crystal, space group, case, method, atomic volume [Å^3/atom], lab value
orthorhombic CH3Cl, "Cmc21, no. 36", -, HSE06+D3, 12.3, -
rhombohedral Co3 Cu1 Nb1 Ta1, "R3m, no. 160", -, PBEsol, 12.5, -
orthorhombic Al2 S1 Se3 Sn2, "Fmm2, no. 42", -, r²SCAN, 25.8, -
tetragonal Bi1 Cs1 Mg1, "P4/nmm, no. 129", -, r²SCAN, 38.7, -
rhombohedral Hg2 S2 Te3 Zn3, "R3m, no. 160", -1% (10-10) biaxial strain, Stillinger-Weber (force field), 26.4, -
monoclinic Cl2 Hf1 S4 Tl2 Zr1, "Pm, no. 6", -, PET-OMat-S (machine-learned potential), 27.5, -
hexagonal Al3 Cu2 Pd1 Zr3, "P-62m, no. 189", -, r²SCAN, 16.9, -
tetragonal gadolinium vanadate (GdVO4), "P4/nbm, no. 125", -, r2SCANh, 12.0, "GdVO4 (I41/amd): volume = 13.86 Å³/atom (293 K, diffraction)"
tetragonal C4 Ge1 Si4 Sn1, "I-4, no. 82", under uniaxial strain of +0.75% in the [001] direction, PET-OMat-S+D3(BJ) (machine-learned potential), 13.1, -
tetragonal Co1 Ga2 Ru1, "P4/mmm, no. 123", -, HSE06, 12.5, -
trigonal O6 Os2 Sr1, "P-31m, no. 162", -, r²SCAN, 13.9, -
rhombohedral As1 In1 S1 Zn1, "R3m, no. 160", -, HSE06, 24.5, -
monoclinic In2 P5 Sc3, "C2/m, no. 12", -, PBEsol, 19.2, -
monoclinic Al1 Ga1 S2 Se1, "Cm, no. 8", -0.5% (100) biaxial strain, r²SCAN, 22.9, -
orthorhombic Al1 Ru3 Ti4, "Pmmm, no. 47", -, PBEsol, 14.5, -
rhombohedral Ba1 Ni1 Zn2, "R-3m, no. 166", -, r²SCAN, 22.5, -
ZnCdAt4, P2/m, -, rVV10, 37.7, -
monoclinic Ag2 Ca2 La2 S5 Se1, "Cm, no. 8", -, r²SCAN, 24.6, -
trigonal selenium, -, -, rev-vdW-DF2, 25.6, volume = 27.10 Å³/atom (diffraction)
rhombohedral thorium nitride fluoride (ThNF), "R-3m, no. 166", +0.75% (0001) biaxial strain, SevenNet-0 (machine-learned potential), 15.9, -
epsilon-tricobalt nitride, -, -, LDA, 9.0, -
rhombohedral Al1 As2 B4 P3, "R3m, no. 160", -, PET-MAD-S 1.6 (machine-learned potential), 14.0, -
orthorhombic Al4 Cu1 Pt1 Rh2, "C222, no. 21", -, HSE06, 13.6, -
Ta2VGeSi5, C2, -, PET-OMat-S (machine-learned potential), 14.4, -
α-B, R-3m, -1.2% biaxial strain in the (0001) plane, MACE-MPA-0+D3(BJ) (machine-learned potential), 6.8, unstrained B (R-3m): volume = 7.32 Å³/atom (diffraction)
rhombohedral ordered Sn0.2Ge0.8, "R3m, no. 160", -, HSE06, 25.3, -
CuAu-ordered In0.5Ga0.5P, -, 1/1 SL, PBEsol, 22.6, -
Hf4GaAlN2, P-6m2, -, PET-MAD-S 1.6 (machine-learned potential), 15.6, -
cubic La2 Si1 Zn1, "Fm-3m, no. 225", -, optB88-vdW, 25.7, -
orthorhombic Cu3 Rh1, "Pmm2, no. 25", -, optB88-vdW, 12.6, -
tetragonal Ga4 Sb2 Sn1 Te1, "I-42m, no. 121", at 4 gigapascals, LDA, 26.4, -
rhombohedral Al1 Hg1 P1 Se1, "R3m, no. 160", -, PET-OMat-S (machine-learned potential), 24.8, -